rhombohedral Ge₃Sc₂Se₃Te₃ (R3m, rhombohedral), external pressure of 1 GPa; LDA; computed bandgap energy 0.0 eV
tetragonal pentaniobium trisilicide (I4/mcm, tetragonal); vdW-DF2; computed bandgap energy 0.0 eV [experimental value: band gap 0 eV (metallic, no gap)]
rhombohedral ordered WSe₁.₅Te₀.₅ (R3m, rhombohedral); r²SCAN+rVV10; incompressibility 48 GPa
monoclinic Ga₆S₂Se₂Te₅ (C2/m, monoclinic); r²SCAN+D3(BJ); mean radius of the first coordination shell around the gallium site 2.761 Å
Pd2Te3 (R-3m); r²SCAN+D3(BJ) (remark: doubtful); N(E) within ~0.2 eV of EF 0.373 states/eV per atom
monoclinic Nb₂Se₃ (P2₁/m, monoclinic); HSE06; computed bandgap energy 0.0 eV [experimental value: band gap 0 eV (a metal, no gap)]
trigonal AcLi₂NaP₂ (P3̄m1, trigonal); MACE-MPA-0 (machine-learned potential); volume per atom 21 Å³ per atom
tetragonal MnTiW₂ (P4/nmm, tetragonal), +2.4% biaxial (001) strain at constant perpendicular cell length; LAK; reflectance at 589 nm 55.55 %; 589 nm refractive index 4.145; extinction coefficient k at 589 nm 3.290; 193 nm refractive index 1.076; extinction coefficient k at 193 nm 2.928
tetragonal As₂Ba₂OPb₂ (I4/mmm, tetragonal); MACE-MPA-0 (machine-learned potential); volume per atom 30 Å³ per atom
orthorhombic Al₅Ru₆Sn (Cmmm, orthorhombic); GGA-PBEsol; formation energy from the elements -0.5 eV atom⁻¹
cubic CoTi (Pm3̄m, cubic), -2% isotropic strain within the (110) plane; GGA-PBEsol; volume per atom 12 Å³ per atom
PbZrO3 (P21/m); r²SCAN; incompressibility 99 GPa [experimental value: PbZrO3 (orthorhombic (I), Pbam): bulk modulus 154 GPa (K0' fixed at 4, Birch-Murnaghan fit, X-ray diffraction)]
rhombohedral cadmium cyanamide (R3̄m, rhombohedral); optPBE-vdW; computed bandgap energy 2.3 eV
tetragonal CaPt₂SiZn (P4/nmm, tetragonal); PET-OMat-S (machine-learned potential); formation energy from the elements -0.9 eV atom⁻¹
tetragonal Mg₂N₄SiSn (I4̄2m, tetragonal), ε_[001] = -0.5%, uniaxial; GGA-PBEsol; onset energy of strong light absorption (abs. coeff. 10/μm) 3.354 eV; reflectance at 589 nm 19.87 %; 589 nm refractive index 2.602; extinction coefficient k at 589 nm 0.124; 193 nm refractive index 2.433; extinction coefficient k at 193 nm 1.153
rhombohedral BiMoN₂ (R3̄m, rhombohedral); HSE06; computed bandgap energy 0.0 eV
Te3As4 (R-3m), +3% uniaxial strain along [0001]; r²SCAN+D3(BJ) (remark: doubtful: the k-mesh, or the interpolation on it, may be too coarse); N(E) within ~0.4 eV of EF 0.197 states/eV per atom
GaBN2 (P3m1), +2% biaxial strain in the (0001) plane, other dimensions held; SCAN; average electron effective mass 0.32 m0
Na2HgMnCl6 (R3), spins alternating (0001) planes; HSE06; computed bandgap energy 3.1 eV
tetragonal C₂CoLa₂ (I4/mmm, tetragonal); MACE-MPA-0 (machine-learned potential); elastic constant C44 16.88 GPa; VRH Poisson's ratio 0.345; polycrystalline longitudinal elastic wave velocity vl 4.491 km s⁻¹; polycrystalline transverse sound velocity 2.183 km s⁻¹; ΘD (elastic) 275.5 K
tetragonal HfMo₃N₂ (P4mm, tetragonal); PET-OMat-S (machine-learned potential); lowest zone-center optical phonon frequency (negative if imaginary) 105.4 cm^-1
hexagonal Co₂In₃Y₃ (P6̄2m, hexagonal); HSE06; formation energy from the elements -0.2 eV atom⁻¹
orthorhombic FeSiY (Pnma, orthorhombic); OFR2 (remark: doubtful: it includes the strain energy of another functional's geometry); formation energy from the elements -0.5 eV atom⁻¹
trigonal LaO₁₂Sb₂Sn₂Y (P31m, trigonal), +1.5% isotropic strain within the (0001) plane; r²SCAN; strain energy per atom 5.338 meV per atom; mean biaxial stress (tension positive) 4.265 GPa